| compound | space group | case | method | remark | result | experiment |
|---|---|---|---|---|---|---|
| In2TeSe | R3m | sheet, 2 layers | HSE06@PBE | doubtful | ionization energy 5.36 eV | - |
| elemental antimony | - | (0001)-cut slab, ≈7-Å-thick layer | r2SCAN | - | computed band gap 0.00 eV | - |
| Zr3MoN4 | P-6m2 | hafnium replacing zirconium (site 2 of 2), 1-in-12 replacement | PBE | - | lattice constant a 3.107 Å; lattice constant c 11.06 Å; mean distance from the doped site to its 6 nearest neighbours 2.250 Å; change in volume per atom -0.246 % | - |
| TaNbO5 | P21/m | - | HSEsol | - | computed widest gap near the Fermi level 3.605 eV; computed gap between filled and empty levels 3.605 eV | - |
| delafossite copper indium oxide | - | (10-10) facet, 5.7-Å-thick slab | LDA | - | work function 5.89 eV | - |
| thorium tritelluride | P2_1/m | - | SevenNet-l3i5+D3(BJ) (machine-learned potential) | - | volume 33.0 Å³/atom | - |
| pyrite-type platinum dibismuthide | - | - | r2SCAN | - | density of states within about 0.4 eV of the Fermi level 0.314 states/eV per atom | - |
| YScInN3 | I4mm | (110) facet, 9.5-Å-thick slab | PBE | - | surface energy 0.82 J/m2 | - |
| B20 CoGe | P213 | - | PBE | - | lattice constant a 4.636 Å; density 8.772 g/cm³; mean distance to the nearest neighbour 2.381 Å; shortest distance between two atoms 2.381 Å | a = 4.631 Å (cubic B20 (FeSi type), powder, earlier published value); CoGe (Ni3Sn4 type, C2/m): density 8.24 g/cm³ (pycnometric) |
| WMo2Si6 | C222 | neutral tungsten-on-molybdenum antisite, cell size N_atoms = 36 | PBE | - | computed gap between filled and empty levels 0.000 eV | - |
| YNaOS | P3m1 | (11-20) facet, 6.4-Å-thick slab | PBEsol | - | electron affinity 2.11 eV | - |
| Cs4HfZrI8Br4 | C2/m | - | r2SCAN | doubtful | hole mass (harmonic mean over directions) 0.782 m_e | - |